Simulation summary

Ta₂Mo₂C₃ (space group Cm, No. 8) by PBEsol → average DOS within approximately ±0.4 eV of the Fermi level 0.484 states/eV per atom
MoZn₇ (space group Fm-3m, No. 225), lithium dopant on a zinc site (Li_Zn) (next to 12 Zn), site fraction 1/28 by PBEsol → average DOS within approximately ±0.4 eV of the Fermi level 0.245 states/eV per atom
HfTaS3Se (space group P3m1), neutral H interstitial, 24-atom cell by r2SCAN → average DOS within approximately ±0.4 eV of the Fermi level 0.296 states/eV per atom
ScAu₃ (space group P6₃/mmc, No. 194) by r2SCAN → average DOS within approximately ±0.4 eV of the Fermi level 0.474 states/eV per atom
KIn₄ (space group I4/mmm, No. 139) by PBE → average DOS within approximately ±0.4 eV of the Fermi level 0.360 states/eV per atom
YAgGe (space group P31m, No. 157), silicon dopant on a germanium site (Si_Ge) (next to 3 Ag and 6 Y), site fraction 1/9 by PBEsol → average DOS within approximately ±0.4 eV of the Fermi level 0.188 states/eV per atom
CuCr₂Se₄ (space group I4₁/amd, No. 141), zinc dopant on a copper site (Zn_Cu), site fraction 1/4 by MS2 → average DOS within approximately ±0.4 eV of the Fermi level 0.275 states/eV per atom, near-EF spin polarization 51.11 %, M_tot per cell 21.91 Bohr magnetons, maximum local spin moment 2.897 Bohr magnetons
Mn₃AgN (space group C222, No. 21) by PBEsol → average DOS within approximately ±0.4 eV of the Fermi level 0.818 states/eV per atom, maximum local spin moment 2.495 Bohr magnetons [observed: Mn3AgN (Pm-3m): ordered moment 3.1 μB (for Mn, at 4.2 K)]
NbTiCN (space group I-4m2, No. 119) by LDA → average DOS within approximately ±0.4 eV of the Fermi level 0.349 states/eV per atom
NbRu₂Al (space group Fm-3m, No. 225), mercury dopant on an aluminum site (Hg_Al), site fraction 1/8 by r2SCAN → average DOS within approximately ±0.4 eV of the Fermi level 0.236 states/eV per atom
CsSeO₄ (space group I4₁/amd, No. 141) by PBE+D3(BJ) → average DOS within approximately ±0.4 eV of the Fermi level 0.804 states/eV per atom
TiSnSe₄ (space group P-3m1, No. 164) by PBE+D3(BJ) → average DOS within approximately ±0.4 eV of the Fermi level 0.284 states/eV per atom
TaNbS₂Te₂ (space group P-6m2, No. 187), neutral tellurium monovacancy (V_Te), 24-atom host supercell by LDA (remark: doubtful) → average DOS within approximately ±0.4 eV of the Fermi level 0.647 states/eV per atom
TaSiAs (space group P4/nmm, No. 129), neutral arsenic-on-silicon antisite defect (As_Si), 24-atom host supercell by PBE → average DOS within approximately ±0.4 eV of the Fermi level 0.254 states/eV per atom
Mo₃C₂P (space group R32, No. 155) by PBE → average DOS within approximately ±0.4 eV of the Fermi level 0.293 states/eV per atom
rock-salt lanthanum monoselenide (space group Fm-3m, No. 225), neutral lanthanum self-interstitial (Laᵢ), 32-atom host supercell by r2SCAN → average DOS within approximately ±0.4 eV of the Fermi level 0.587 states/eV per atom
Fe5Co3 (space group Im-3m) by PBEsol (remark: doubtful) → average DOS within approximately ±0.4 eV of the Fermi level 0.611 states/eV per atom
CoNiB₂ (space group Amm2, No. 38) by PBE (remark: doubtful: the average over energy may be far from the value at the Fermi level itself, and can even change the other way) → average DOS within approximately ±0.4 eV of the Fermi level 0.472 states/eV per atom
Ag₃Cu₃Sn₂ (space group Pmm2, No. 25) by revPBE → average DOS within approximately ±0.4 eV of the Fermi level 0.277 states/eV per atom
LiPt₂ (space group Fd-3m, No. 227), bismuth dopant on a lithium site (Bi_Li), with 25% bismuth by r2SCAN → average DOS within approximately ±0.4 eV of the Fermi level 0.461 states/eV per atom
IrPt₂NiAl₄ (space group Pmm2, No. 25), cadmium dopant on an aluminum site (Cd_Al) (next to 6 Al, 2 Ir and 6 Pt), with 25% cadmium by WC → average DOS within approximately ±0.4 eV of the Fermi level 0.349 states/eV per atom
SnGe₇ (space group R3m, No. 160) by LDA → average DOS within approximately ±0.4 eV of the Fermi level 0.065 states/eV per atom
Ni₂AuCuSn₄ (space group P2/m, No. 10), cobalt dopant on a nickel site (Co_Ni) (next to 2 Cu and 6 Sn), site fraction 1/8 by PBEsol → average DOS within approximately ±0.4 eV of the Fermi level 0.453 states/eV per atom
tungsten monoboride (space group C2/c, No. 15), neutral boron monovacancy (V_B), 32-atom host supercell by r2SCAN → average DOS within approximately ±0.4 eV of the Fermi level 0.311 states/eV per atom